Simulation summary

compound & symmetry & case & theory & remark & result & measured \\
\hline
CaCl$_{6}$LaNa & P312, no. 149 & - & HSE06@PBE & doubtful & theoretical band gap 8.1 eV & - \\
SnSSe & - & sheet & rSCAN & doubtful & electron affinity (EA) 5.1 eV & - \\
MgO$_{2}$Sn & P4mm, no. 99 & - & PBE+D3(BJ) & - & atomic volume 17 A^3/atom & - \\
F$_{4}$GaTl & I-4m2, no. 119 & - & GGA-PBE & - & formation energy -2.3 eV per atom & - \\
Ga$_{12}$Zr & Fm-3m, no. 225 & - & PET-OMat-S (machine-learned potential) & - & formation energy 0.3 eV per atom & - \\
CuSe2O5 & C2/c & - & r2SCAN+D3(BJ) & not the ground state & largest local magnetic moment (spin contribution) 0.648 μ_B & ordered moment 0.52 μB (for Cu, at 6 K, by neutron diffraction, on a single crystal) \\
Bh-ordered CoPt & - & on the lattice of CoAg & LAK & - & net spin moment 1.1 μB/atom & unstrained CoPt (tetragonal, P4/mmm): saturation moment per atom 1.18 μB \\
HfO$_{8}$TiZr$_{2}$ & I-42m, no. 121 & +0.75% biaxial strain in the (001) plane & r²SCAN & - & a-axis lattice constant 5.071 Å; unit-cell parameter c 10.38 Å; mass per unit volume 6.675 g cm⁻³; average distance from each atom to its closest neighbor 1.987 Å; shortest bond length from Zr to its first coordination sphere 2.062 Å; maximum distance from Zr to its first-shell neighbors 2.062 Å & - \\
BrCs$_{2}$I & P4/mmm, no. 123 & - & GW (G₀W₀@PBEsol) & - & theoretical band gap 5.7 eV & - \\
FeNiO$_{3}$ & R-3, no. 148 & -1% biaxial strain in the (10-10) plane & PET-OMat-S (machine-learned potential) & - & atomic volume 10 A^3/atom & - \\
Sr2RuNbO6 & P4/mmm & +2% uniaxial strain along [110] & r²SCAN & - & theoretical band gap 0.0 eV & - \\
InAlPAs & P3m1 & - & GGA-PBE & - & atomic volume 25 A^3/atom & - \\
Heusler Co$_{2}$MnTi & Fm-3m, no. 225 & - & LDA (VWN) & - & net spin moment 1.2 μB/atom & - \\
BrI$_{3}$S$_{4}$Sb$_{4}$ & Pm, no. 6 & +0.5% uniaxial strain along [001] & HSE06@PBE & doubtful: the step to a band edge, which was taken from another method's bands, may not hold here & theoretical min. direct gap 2.241 eV & - \\
chromium orthovanadate & I4$_{1}$md, no. 109 & +2.25% shear strain between [100] and [001] & GGA-PBE & - & average distance from each atom to its closest neighbor 1.849 Å; shortest bond length from V to its first coordination sphere 1.784 Å; maximum distance from V to its first-shell neighbors 2.165 Å & - \\
Y2ScAlO6 & P-6m2 & at 3 GPa & MS2 & - & atomic volume 12 A^3/atom & - \\